Q: What does DFT-HSE06 give for Y6In3O2 [I4/mmm, tetragonal]?
A: The calculated bandgap is 0.00 eV.

Task: estimate the BLYP result for Sc4CSeS2 [P-1, triclinic].
Answer: density of states within about 0.4 eV of the Fermi energy 0.351 states/eV per atom

Experimentally, NaF2H (R-3m) has a formation enthalpy of -920.5 kJ/mol, or -2.385 eV/atom (298.15 K, evaluated thermochemical table).
Q: What does DFT-PBEsol give for NaF2H [R-3m, rhombohedral]?
A: The heat of formation is -2.29 eV atom⁻¹.

Experiment gives CrTe2 (P-3m1) a saturation moment per atom of 0.7 μB (magnetisation).
Q: What does WC give for chromium ditelluride (CrTe2) [C2/m, monoclinic] (uud state)?
A: The magnetic moment is 0.28 μB per atom.